Computed values

Within LDA+U, Rb2VF2Cl4 in #12 is found to have a largest spin moment on one atom of 1.014 μB. Within DFT-PBEsol, the neutral oxygen self-interstitial in uraninite (urania) (calculated in a cell of 24 atoms) is found to have a net spin moment of the cell of 14 μB and a largest spin moment on one atom of 1.850 μB. Pt8Ag in #162 was studied in rMS-RPBEl, where its density of states within about 0.2 eV of the Fermi level equals 1.435 states/eV per atom. A nanosheet of ScI3 (scandium iodide) in #148 (number of layers: 4) was studied in HISS, where its ionization potential equals 7.26 eV. Within DFT-HSE06, molybdenum-site vanadium in A15 Mo3Ge in #223 (1/24 substitution) is found to have a substitution energy of -0.71 eV. Within HSEsol, BaAgO2 in #65 is found to have a density of states within about 0.4 eV of the Fermi level of 0.127 states/eV per atom. Within DFT-PBEsol, vanadium-site tantalum in NbVCu2Ge4 in #99 (1/4 substitution) is found to have a density of states within about 0.4 eV of the Fermi level of 0.311 states/eV per atom. Within SOGGA, CoPtNi2Al2 in P4mm is found to have a density of states within about 0.2 eV of the Fermi level of 0.840 states/eV per atom, a spin polarisation near the Fermi level of -42.39 % and a largest spin moment on one atom of 1.218 μB. Within DFT (LDA), a (010)-oriented surface of Sc3As2S in #71 (10.7 Å thick film) (remark: doubtful) is found to have a density of states within about 0.2 eV of the Fermi level of 0.273 states/eV per atom. Mg4Te3S in Amm2 was studied in DFT-r2SCAN, where its volume equals 31.8 Å³/atom. Niobium-site arsenic (site 1 of 2) in NbSe2 (niobium diselenide) in #194 (1/12 substitution) was studied in rVV10, where its substitution energy equals 3.01 eV. Mg2NF in Fd-3m was studied in PET-MAD-S 1.6 (machine-learned potential), where its volume equals 10.9 Å³/atom. Experiment gives Mg2NF (I41/amd) a volume of 11.00 Å³/atom (diffraction). NbSn2S6 in #162 was studied in HSE06+D3(BJ) (remark: doubtful: it includes the strain energy of another functional's geometry), where its formation energy equals -0.73 eV/atom. A nanosheet of Mg2Al2Se3Te2 in #164 (number of layers: 2) was studied in r2SCAN+D3(BJ), where its ionization potential equals 5.35 eV. Sc4ZrAg in #123 was studied in DFT-PBEsol, where its formation energy equals -0.07 eV/atom. LaGaTeS in #6 was studied in DFT-PBEsol, where its transverse speed of sound in a polycrystal equals 2.275 km/s and its elastic Debye temperature equals 257.4 K. Within DFT-HSE06, a (100)-oriented surface of FeB (iron monoboride) in #63 (7.1 Å thick film) is found to have a calculated band gap of 0.00 eV. Experiment gives bulk FeB (Pnma) a band gap of 0 eV (a metal, no gap). Within r2SCAN+rVV10, a (101)-oriented surface of Cr2CoB2 in #127 (5.2 Å thick film) (remark: doubtful: it includes the strain energy of another functional's geometry) is found to have a surface energy of 3.69 J/m2. KPbIrH6 in #156 was studied in r2SCAN+rVV10, where its formation energy equals -0.20 eV/atom. TaNi3 in #166 was studied in EAM (force field), where its volume equals 11.9 Å³/atom. In experiments on TaNi3 (Pmmn), the volume is 12.34 Å³/atom (diffraction). Within mBEEF, Pd2Ge2S4TeSe in #8 (remark: doubtful: it includes the strain energy of another functional's geometry) is found to have an energy of mixing from PdGeS2Se and PdGeS2Te in the C2/m structure of 1.193 meV/atom. Rb2NaRhBr6 in #164 was studied in DFT-PBEsol, where its formation energy equals -1.34 eV/atom. A nanosheet of Y2GeCl2 in #164 (1L) was studied in DFT (LDA) (remark: doubtful: it includes the strain energy of another functional's geometry), where its formation energy equals -1.79 eV/atom. Within DFT-r2SCAN, ErTiGe in #129 is found to have a density of states within about 0.2 eV of the Fermi level of 1.990 states/eV per atom, a spin polarisation near the Fermi level of -82.96 % and a largest spin moment on one atom of 2.586 μB. Measurements on it find an ordered moment of 8.6 μB (for Er, 2 K, neutron powder diffraction). B substituting for C (site 2 of 6) in Al4Hf2ZrC6 in R3m (1 in 24) was studied in DFT-HSE06, where its density of states within about 0.4 eV of the Fermi level equals 0.105 states/eV per atom. Within DFT-HSE06, a neutral Nb-on-Mo antisite (next to 6 As) in NbMo3As6 in Cm (30-atom cell) is found to have a density of states within about 0.4 eV of the Fermi level of 0.325 states/eV per atom. Platinum-site chromium in damiaoite (PtIn2) (1/8 substitution) was studied in DFT-PBEsol, where its substitution energy equals 3.04 eV. Within r2SCAN+D3(BJ)-ATM, the neutral zirconium self-interstitial in Zr3Ge in #1 (calculated in a cell of 32 atoms) is found to have a density of states within about 0.4 eV of the Fermi level of 0.849 states/eV per atom. Tungsten-site cadmium in α-tungsten diphosphide (1/12 substitution) was studied in r2SCAN+SOC (remark: doubtful: it includes the strain energy of another functional's geometry), where its substitution energy equals 3.40 eV. Within DFT-PBEsol, the (010) surface of B4P2AsSb in Cm (6.7 Å film) is found to have a surface energy of 1.63 J/m2. A (100)-oriented surface of RhPt2B in #59 (4.2 Å thick film) was studied in r2SCAN+SOC, where its density of states within about 0.2 eV of the Fermi level equals 1.089 states/eV per atom. Within DFT-PBEsol, the (001) surface of CaIn3Bi2 in C2/c (17.9 Å film) (remark: doubtful: the cells may differ in a second way, such as a distortion that only some of them made, so their differences needn't come from the stated change) is found to have a work function of 4.00 eV.